First-principles data

At the r²SCAN level, the (10-11) trigonal Zr2N surface (P-31m, trigonal) shows a WF of 2.91 eV.
At the r²SCAN level, tetragonal HfNbSn (I4/mmm, tetragonal) shows a magnetic moment per atom of 0.00 Bohr magnetons per atom.
At the r²SCAN level, tetragonal Ag2ZnSnTe4 (I-4, tetragonal) shows a maximum directional lattice thermal conductivity at 300 K from the Boltzmann transport equation with r2SCAN of 1.73 W/m·K.
At the r²SCAN level, the (210) cubic Ba6ThO8 surface (Fm-3m, cubic) shows a surface energy of 0.69 J m-2.
According to anisotropic Eliashberg theory in PBEsol, orthorhombic PdGe2 (Pnnm, orthorhombic) has a superconducting transition temperature from anisotropic Eliashberg theory of 0.5 K.
According to r2SCAN+rVV10, cubic Cr3RhN (Pm-3m, cubic) has a maximum on-site magnetic moment of 2.28 μ_B, a saturation magnetization of 0.00 T, an abs(P(E_F)) of 0.00 % and an energy change from FM to the most stable non-FM ordering of -308 meV per magnetic atom.
According to r²SCAN, Rb2AlH2F3 (Cmmm) has an electron density-of-states effective mass of 1.52 mₑ, a hole density-of-states effective mass of 3.32 mₑ, a minimum energy separation to the next conduction band for states near the CBM of 2.08 eV, an effective electron mass m_n* in the direction of lowest mass of 1.00 mₑ, an effective electron mass m_n* in the direction of largest mass of 2.55 mₑ and an energy separation between the CBM and the opposite-spin conduction band edge of 0.00 eV.
According to strained cells' stresses (r2SCAN+rVV10), Bi2OS2 (P4/nmm) has a longitudinal modulus C_L as entered in AMSET of 113 GPa.
According to HSE06, orthorhombic NiMnO2F2 (Cmmm, orthorhombic) has a highest Γ-point phonon frequency without LO–TO splitting (HSE06) of 742 cm⁻¹, a maximum IR mode intensity calculated with HSE06 of 1805 km/mol per formula unit, a HSE06 total integrated infrared absorption intensity per unit volume of 77.59 km/mol per Å³, a fraction of the total IR intensity in the strongest line (HSE06) of 38 % and a strongest IR-active phonon frequency from the HSE06 hybrid functional of 433 cm⁻¹.
At the r2SCAN+rVV10 level, La7GeP5 (C2/m) shows a modulus of rigidity of 35 GPa and a Young's modulus E of 88 GPa.
According to r2SCAN+rVV10, beta-sodium disulfide has an E_form of -1.01 eV atom⁻¹. Experimentally, Na2S2 (P63/mmc) has a formation enthalpy of -398 kJ/mol (powder, 298.15 K, experimental value quoted from the National Bureau of Standards tables).
At the LDA against the same mixture relaxed again level, orthorhombic Y3Ni4Zn2 (Amm2, orthorhombic) (compare: mixture) shows an energy above the competing phase assemblage in the local-density approximation of 48 meV per atom.